First-principles data

orthorhombic TiRh2CuAl8 (space group Cmmm); PET-OMAD-S (machine-learned potential); bulk modulus: 107 GPa
monoclinic Pd2CoNiO4 (space group P2/m); PET-OMat-S (machine-learned potential); bulk modulus: 171 GPa
hexagonal ZrN (space group P6_3/mmc), using the NbN cell parameters; PBEsol; bulk modulus: 418 GPa; vs experiment: unstrained ZrN (Fm-3m): bulk modulus 216 GPa (single crystal, from measured single-crystal elastic constants)
tetragonal CuAl3 (space group P4/mmm); PBE; bulk modulus: 94 GPa
PbSi4C4Sn (space group Imm2); MACE-MPA-0 (machine-learned potential); bulk modulus: 135 GPa
tetragonal ordered Cd0.5Zn0.5Te (space group P-4m2); PBEsol; bulk modulus: 46 GPa
monoclinic ordered Sn0.25Ge1.75Pb (space group Cm); MACE-MPA-0 (machine-learned potential); bulk modulus: 37 GPa
orthorhombic ScHfMo2Ga2 (space group Amm2); PET-OMAD-S (machine-learned potential); bulk modulus: 137 GPa
cubic perovskite BaNbO3 (space group Pm-3m); PBE; bulk modulus: 170 GPa
orthorhombic NbOsO4 (space group Cmmm); MACE-MPA-0 (machine-learned potential); bulk modulus: 215 GPa
trigonal MgCuSe2 (space group P3m1); PET-MAD-S 1.6 (machine-learned potential); bulk modulus: 53 GPa
tetragonal LuIn2Al (space group P4/mmm), using the LuIn2Ga cell parameters; PW91; bulk modulus: 58 GPa
trigonal In2Ga4Sb3As3 (space group P3m1); PET-OMat-S (machine-learned potential); bulk modulus: 47 GPa
AlCu (space group P4/mmm); PET-OMAD-S (machine-learned potential); bulk modulus: 117 GPa
hexagonal ordered Ti2Ge0.5Si0.5 (space group P-6m2); PBE; bulk modulus: 137 GPa
TaSiC2 (space group P63mc); PET-OMat-S (machine-learned potential); bulk modulus: 190 GPa
rhombohedral ordered ZnGa0.25Al1.75 (space group R3m); MACE-MPA-0 (machine-learned potential); bulk modulus: 60 GPa
orthorhombic Li2NiO2 (space group Immm); r²SCAN; bulk modulus: 109 GPa
rhombohedral ordered InP0.875As0.125 (space group R3); MACE-MPA-0 (machine-learned potential); bulk modulus: 55 GPa
hexagonal TaMoSe4 (space group P-6m2); PBE+D3(BJ); bulk modulus: 53 GPa
hexagonal Hf4CdSnC2 (space group P-6m2); SevenNet-l3i5 (machine-learned potential); bulk modulus: 111 GPa
tetragonal ordered Ba0.5Sr0.5F2 (space group P4/mmm); PBE; bulk modulus: 58 GPa
InScAl2N4 (space group R-3m); PET-OMat-S (machine-learned potential); bulk modulus: 203 GPa
orthorhombic ordered In0.5Al0.5Bi (space group Amm2); PBEsol; bulk modulus: 52 GPa